Benchmark for α-TeO2

Direct gap. Calculations give 2.93 eV with DFT-PBEsol, 4.23 eV with HSEsol, 3.50 eV with DFT-r2SCAN, 4.80 eV with DD-r²SCANH, 4.63 eV with GW (G₀W₀@r²SCAN), 4.94 eV with PBE0, 4.23 eV with mTASK, on the r²SCAN structure, 4.66 eV with G₀W₀@r²SCAN, on the r²SCAN structure, 3.53 eV with r²SCAN+D4, 4.24 eV with PBEsol-1/2, on the r²SCAN structure, 3.54 eV with r²SCAN+D3(BJ), 3.01 eV with DFT (LDA), 4.31 eV with HSE06+D3 and 4.17 eV with HSE06@PBE. In the lab it is 3.79 eV (smallest direct gap, alpha-TeO2 (paratellurite), powder, diffuse reflectance spectroscopy).

Thermal expansion at 300 K. Calculations give 15.4 10⁻⁶/K with DFT-r2SCAN. In the lab it is 15 10⁻⁶/K (tetragonal, single crystal, along a).

Lattice constant c. Calculations give 7.686 Å with DFT-HSE06, 7.448 Å with DFT-PBEsol, 7.562 Å with HSEsol, 7.374 Å with DFT (LDA), 7.718 Å with PBE0, 7.528 Å with optB86b-vdW, 7.701 Å with DFT-r2SCAN, 7.561 Å with HSE06+D3, 7.59 Å with rVV10, 7.628 Å with DFT-PBE, 7.507 Å with vdW-DF3-opt2, 7.556 Å with optB88-vdW, 7.832 Å with LAK and 7.62 Å with MS2. Measurements give 7.613 Å (paratellurite, tetragonal), 7.616 Å (α (paratellurite), Guinier X-ray powder diffraction) and 7.615 Å (tetragonal, powder, XRD Rietveld refinement).

Grüneisen parameter at 300 K. Calculations give 0.81 with DFT-r2SCAN. Experiment gives 0.9 (paratellurite, 298 K) and 0.873 (tetragonal, 293 K, thermodynamic, from measured expansion, bulk modulus and heat capacity).